Calculated properties

Compound; Symmetry; System; Theory; Remark; Result; experiment
Hf2VS6; R-3; sheet, 1 layer; PBEsol+DMFT; -; calculated energy band gap 0.00 eV; -
Zr5RhZn4; P4/mmm; -; BEEF-vdW; -; DOS near E_F (about ±0.2 eV) 0.537 states/eV per atom; -
trigonal Ga₅AlP₃As₃; P3m1; Zn incorporated on the Ga sublattice (Zn_Ga) (site 1 of 5), 1-in-15 replacement; AM05; -; "calculated largest energy gap near the Fermi level 0.715 eV; calculated occupied-unoccupied gap 0.000 eV"; -
monoclinic Ba₈BO₁₅; Cm; -; DFT-r2SCAN; -; "calculated largest energy gap near the Fermi level 2.152 eV; calculated occupied-unoccupied gap 0.000 eV"; -
RhSbS₃; -; Ir incorporated on the Rh sublattice (Ir_Rh) in a sheet, 1-in-8 replacement; DFT-r2SCAN; -; ionisation energy 5.20 eV; -
cubic Fr₂Se; Fm3̄m; -; DFT-HSE06; -; formation enthalpy -1.07 eV/atom; -
orthorhombic SrCu₂Al₃; Cmcm; neutral Sr vacancy (V_Sr), 24-atom supercell; optB88-vdW; -; DOS near E_F (about ±0.4 eV) 0.316 states/eV per atom; -
trigonal Cs₂TeO₃; P3; Bi incorporated on the Te sublattice (Bi_Te), 1-in-6 replacement; mTASK; -; "net μ_spin per cell 0.998 μ_B; maximum local spin moment 0.267 μ_B"; -
hexagonal Ba₃MnN₃(0001) surface; P6₃/m; 10.9 Å thick film; optPBE-vdW; -; vacuum work function 2.64 eV; -
Pd5Te; C2/m; (010) surface, 4.0 Å film; DFT-HSE06; -; vacuum work function 4.67 eV; -
stannite-type Cu₂HgSnTe₄; -; Co incorporated on the Hg sublattice (Co_Hg), 1-in-4 replacement; DFT (LDA); doubtful: the run may have ended in a false, metastable or unconverged electronic or spin state; "net μ_spin per cell 0.000 μ_B; maximum local spin moment 0.000 μ_B"; -
Ga4PAs2Sb; Amm2; -; DFT-r2SCAN; -; "unit cell dimension a 4.052 Å; length of lattice vector b 8.118 Å; c-axis length 11.46 Å"; -
Zr4MoIn3; P4/mmm; neutral Mo-on-Zr antisite (12-fold site), 32-atom cell, from the pure elements; DFT-PBEsol; -; E_f 2.04 eV; -
orthorhombic Cd₂SeTe; Pmc2₁; Sb incorporated on the Se sublattice (Sb_Se), 1-in-8 replacement; DFT-r2SCAN; -; "unit cell dimension a 4.526 Å; length of lattice vector b 7.701 Å; c-axis length 7.413 Å; ⟨d⟩ from the doped site to its 4 NNs 2.796 Å; ΔV_atom/V_atom 1.105 %"; -
trigonal InAl₃As₄(112̄0) surface; P3m1; 4.1 Å thick film; DFT-r2SCAN; -; ionisation energy 5.86 eV; -
ScNiP; Pnma; (001) surface, 10.5 Å film; DFT-r2SCAN; -; "⟨d_NN⟩ 2.402 Å; geometric slab thickness excluding atomic radii 9.555 Å; shortest nearest-neighbor distance 2.235 Å"; -
monoclinic Sc₄PSe₂S; P2/m; neutral Se-on-P antisite (Se_P), 32-atom supercell; DFT-HSE06; -; DOS near E_F (about ±0.4 eV) 0.375 states/eV per atom; -
orthorhombic Ba₃Au₄(100) surface; Immm; 10.9 Å thick film; DFT-PBEsol; -; E_surf 0.70 J m-2; -
rhombohedral Ca₄Ag₃Bi; R3̄m; neutral Ca vacancy (V_Ca) (next to 7 Ag, 1 Bi and 6 Ca), 32-atom supercell, elemental reference states; DFT-PBEsol; -; E_f 1.82 eV; -
tetragonal ScTiCu₄GaAl; P4/mmm; neutral Ga-on-Al antisite (Ga_Al), 32-atom supercell, elemental reference states; DFT-HSE06; doubtful: it includes the strain energy of another functional's geometry; E_f 0.12 eV; -
rhombohedral TiNb₂Ru₄Al; R3̄m; neutral Ru vacancy (V_Ru) (next to 3 Al, 4 Nb and 1 Ti), 32-atom supercell; EV93; -; DOS near E_F (about ±0.4 eV) 0.386 states/eV per atom; -
triclinic Hf₅Ta₂C₇; P1̄; -; v2-sregTM; -; DOS near E_F (about ±0.4 eV) 0.201 states/eV per atom; -
W4B3; -; (010) film, about 8 Å thick; DFT-HSE06; -; DOS near E_F (about ±0.2 eV) 0.417 states/eV per atom; -
hexagonal Ca₅Ir₃O₁₂; P6̄2m; -; DFT-r2SCAN; -; "unit cell dimension a 9.368 Å; c-axis length 3.197 Å"; a = 9.421, c = 3.194 Å (hexagonal spin-chain, single crystal, single-crystal X-ray diffraction)
cubic Pt₃In₈Ga; Pm3̄m; -; DFT-r2SCAN; -; DOS near E_F (about ±0.4 eV) 0.320 states/eV per atom; -
tetragonal TiNbCo₄Al₂; P4̄m2; neutral Al-on-Ti antisite (Al_Ti), 32-atom supercell; DFT-HSE06; -; DOS near E_F (about ±0.4 eV) 0.530 states/eV per atom; -
hexagonal Cd₂ZnS₃; P6₃mc; -; DFT-r2SCAN; -; calculated smallest direct gap 1.747 eV; -
trigonal GaAlPSb; P3m1; neutral Al vacancy (V_Al) (next to 1 P and 3 Sb), 48-atom supercell; DFT (LDA); doubtful; "net μ_spin per cell 0.000 μ_B; maximum local spin moment 0.000 μ_B"; -
hexagonal AgAlO₂; P6₃/mmc; -; DD-r²SCANH; -; "calculated largest energy gap near the Fermi level 3.384 eV; calculated occupied-unoccupied gap 3.384 eV"; AgAlO2 (β, cristobalite type): band gap = 2.83 eV
orthorhombic TiTaNb₆; Amm2; Zr incorporated on the Nb sublattice (Zr_Nb) (site 2 of 4), 1-in-24 replacement; DFT-HSE06; -; substitution energy E_sub 0.54 eV; -
monoclinic InGa₃Se₄; Cm; 2D sheet, 2L; HISS; doubtful; EA 3.88 eV; -
Rb2HfCl6; R-3; (0001) surface, 11.6 Å film; DFT-r2SCAN; doubtful: it includes the strain energy of another functional's geometry; E_surf 0.07 J m-2; -